At the PBEsol level, KGaSiS4 (I-4) (remark: without LO-TO splitting) shows a highest zone-center phonon frequency of 502 cm⁻¹.
According to PBEsol, orthorhombic Cu₂InGaSe₂S₂ (Fmm2, orthorhombic) (-2.25% [010] uniaxial strain) (remark: without LO-TO splitting) has a highest zone-center phonon frequency of 325 cm⁻¹.
At the PBEsol level, tetragonal MgAgP (magnesium silver phosphide) (P4/nmm, tetragonal) (remark: without LO-TO splitting) shows a highest zone-center phonon frequency of 331 cm⁻¹.
According to r2SCAN, KNa2CdH5 (Immm) (remark: without LO-TO splitting) has a highest zone-center phonon frequency of 1395 cm⁻¹.
At the r2SCAN level, orthorhombic AgAlSSe (I2₁2₁2₁, orthorhombic) (remark: without LO-TO splitting) shows a highest zone-center phonon frequency of 430 cm⁻¹.
Measurements on GeAs (C2/m) find a highest zone-centre phonon of 308 cm⁻¹ (single crystal, polarized Raman). At the PET-OMat-S (machine-learned potential) level, GeAs (I4mm) (remark: without LO-TO splitting) shows a highest zone-center phonon frequency of 241 cm⁻¹.
At the PBEsol level, TiPtCu4 (F-43m) (+1.5% shear strain between [110] and [001]) (remark: without LO-TO splitting) shows a highest zone-center phonon frequency of 394 cm⁻¹.
At the r2SCAN level, orthorhombic Mo-Pd-Ir compound Mo₂Pd₅Ir (Amm2, orthorhombic) (+2.25% shear deformation between [100] and [001]) (remark: without LO-TO splitting) shows a highest zone-center phonon frequency of 231 cm⁻¹.
At the SevenNet-l3i5 (machine-learned potential) level, tetragonal Ba-Pd-In-Sn compound BaPdInSn₂ (I4mm, tetragonal) (remark: without LO-TO splitting) shows a highest zone-center phonon frequency of 146 cm⁻¹.
According to PET-MAD-S 1.6 (machine-learned potential), tetragonal AlBAs₂ (P4̄m2, tetragonal) (remark: without LO-TO splitting) has a highest zone-center phonon frequency of 644 cm⁻¹.
At the PET-OMat-S (machine-learned potential) level, tetragonal Ni₅SiP (P4/mmm, tetragonal) (remark: without LO-TO splitting) shows a highest zone-center phonon frequency of 394 cm⁻¹.
At the r2SCAN level, orthorhombic ordered Hf₀.₅Zr₀.₅O₂ (Cmmm, orthorhombic) (remark: without LO-TO splitting) shows a highest zone-center phonon frequency of 796 cm⁻¹.
At the PBEsol level, cubic Cd-Pt-Sn compound CdPtSn (F4̄3m, cubic) (remark: without LO-TO splitting) shows a highest zone-center phonon frequency of 143 cm⁻¹.
At the PET-MAD-S 1.6 (machine-learned potential) level, tetragonal AgHg₂InS₄ (silver mercury indium sulfide) (I4̄2m, tetragonal) (uniaxial ε_[001] = +3%, ε⊥ = 0) (remark: without LO-TO splitting) shows a highest zone-center phonon frequency of 288 cm⁻¹.
According to r2SCAN, tetragonal BAl₄As₄Sb (I4̄m2, tetragonal) (+1.5% shear deformation between [100] and [001]) (remark: without LO-TO splitting) has a highest zone-center phonon frequency of 562 cm⁻¹.
According to HISS, tetragonal titanium disulphide (P4₂/mnm, tetragonal) (remark: without LO-TO splitting) has a highest zone-center phonon frequency of 428 cm⁻¹.